Computed values

At the TPSS level, BaCaSnBiO6 [F-43m] shows an average volume per atom of 15 Å3/atom.
According to PBEsol+D3(BJ), BiGaO2S [P4mm] has a hole effective mass m_h* harmonically averaged over directions of 0.633 m_0.
At the MACE-MPA-0 (machine-learned potential) level, Zr2WRu3Si3 [Amm2] (-1.5% biaxial strain parallel to (001)) shows an average volume per atom of 15 Å3/atom.
According to LDA, Fe2Co9Pd [P3m1] has a magnetic moment of 1.6 μB per atom.
According to r2SCAN, BaSn2Te3 [P-3m1] has a calculated smallest valence-to-conduction band gap at the same k-point of 0.818 eV.
According to rev-vdW-DF2, ordered Ta2Se0.25S0.75 [I4mm] (pressure: 12 GPa) has an average volume per atom of 16 Å3/atom.
At the rVV10 level, ReVS2Se2 [P-6m2] shows a density of 6.812 g/cm3, an avg. NN distance r_NN of 2.471 Å, a lattice parameter a of 3.263 Å, a c-axis lattice parameter of 12.14 Å and a mean bond length between the Re site and its 6 nearest neighbours of 2.557 Å.
At the PBEsol+DMFT level, RuNiCo4 [C2/m] (using the RuIrCo4 cell parameters) shows a largest lasting magnetic moment of any d shell in the paramagnetic regime of 1.406 μ_B, a maximum equal-time d-shell moment of 1.844 μ_B and a quasiparticle mass renormalization of 3.157.
At the PET-OMat-S (machine-learned potential) level, Hf3Sc3CoSb2 [P-62m] (remark: without LO-TO splitting) shows a maximum zone-center phonon frequency (no LO-TO splitting) of 220 1/cm.
At the AM05 level, VPd3 [Pm-3m] (-0.5% biaxial strain in the (001) plane) shows a mean density of states in a window of roughly ±0.2 eV centred on E_F of 1.149 states/eV per atom, a near-E_F spin polarization of 89.22 %, a max. atomic spin moment m_s of 1.278 μ_B, an E_strained − E_unstrained of 0.690 meV per atom and a mean in-plane stress σ_∥ (positive = tensile) of -1.459 GPa.
According to r²SCAN+SOC, Ga2Ge3S3Te3 [R3m] has a mean density of states in a window of roughly ±0.4 eV centred on E_F of 0.215 states/eV per atom.
According to HSE03, L10 CoPt [P4/mmm] (-0.75% biaxial strain in the (001) plane) (remark: doubtful: the run may have ended in a false, metastable or unconverged electronic or spin state) has a mean density of states in a window of roughly ±0.2 eV centred on E_F of 0.406 states/eV per atom, a near-E_F spin polarization of -40.60 % and a max. atomic spin moment m_s of 2.449 μ_B. In experiments on CoPt (P4/mmm), the ordered moment is 1.7 μB (for Co, on a powder).
At the LAK level, Ti4FeRh [P4/mmm] shows a mean density of states in a window of roughly ±0.2 eV centred on E_F of 0.700 states/eV per atom.
According to MS2, YOF [P63/mmc] (remark: doubtful: it includes the strain energy of another functional's geometry) has a ΔH_f of -3.8 eV atom⁻¹. Measurements on YOF (R-3m) find a formation enthalpy of -1235 kJ/mol, or -4.266 eV/atom (powder, 298 K, oxide melt drop solution calorimetry).
At the PBEsol level, Y3CoO [P4/mbm] shows an average volume per atom of 19 Å3/atom.
According to r2SCAN, Sn3CuAg2 [R-3c] has a B_0 of 75 GPa.
At the PET-OMat-S (machine-learned potential) level, Pb2GeHgTe4 [Cmmm] shows a ΔH_f of -0.2 eV atom⁻¹.
According to rVV10, C30H36Br2N2O4 [P-1] (remark: doubtful: the cell isn't fully relaxed) has a hole effective mass m_h* harmonically averaged over directions of 3.456 m_0.
At the r²SCAN+D3(BJ) level, C4H12Br2CuN20 [P4nc] (using the C4H12Cl2CuN20 cell parameters) shows an avg. NN distance r_NN of 1.234 Å and an average Br-site bond length (first coordination sphere) of 2.551 Å.
At the HSE06 level, Mg2Zn2STe3 [R3m] (remark: doubtful: it includes the strain energy of another functional's geometry) shows a ΔH_f of -0.8 eV atom⁻¹.
According to PET-OMAD-S (machine-learned potential), SrPtSbAs [P-1] has a B_0 of 74 GPa.
At the r2SCAN level, W8Al [Immm] shows a mean density of states in a window of roughly ±0.2 eV centred on E_F of 0.538 states/eV per atom.
According to r²SCAN+rVV10, Zr4Ni5Ag3Sn4 [P-43m] has a mean density of states in a window of roughly ±0.4 eV centred on E_F of 0.348 states/eV per atom.
At the PET-MAD-S 1.6+D3(BJ) (machine-learned potential) level, monoclinic cesium tetraiodocadmate [P2_1/m] shows a B_0 of 9 GPa.
According to r2SCAN, NaLi2AgI4 [Aem2] has an electron band mass of 0.35 m_0.
At the TM level, Pt5Au3 [R-3m] shows a ΔH_f of 0.0 eV atom⁻¹.
At the LDA level, Zr2Ti2BiSb [I4mm] shows a mean density of states in a window of roughly ±0.2 eV centred on E_F of 0.622 states/eV per atom.
According to LDA, stibnite Sb2S3 [Pnma] (+2.25% shear strain between [001] and [010]) has an electron band mass of 0.40 m_0.
According to HSE06+D3(BJ), C8H6N2O2Se4 [P-1] (+1.6% biaxial strain parallel to (100)) has a calculated band gap E_g of 1.3 eV.
According to LDA, SnSi4Ge4C [Cm] (+2.25% biaxial strain parallel to (100)) has an average volume per atom of 20 Å3/atom.
According to RS-DDH, H2AlCl5 [P1] has a calculated band gap E_g of 9.0 eV.
At the PBEsol level, RbAsF4 [C2] (remark: doubtful) shows a hole effective mass m_h* harmonically averaged over directions of 7.091 m_0.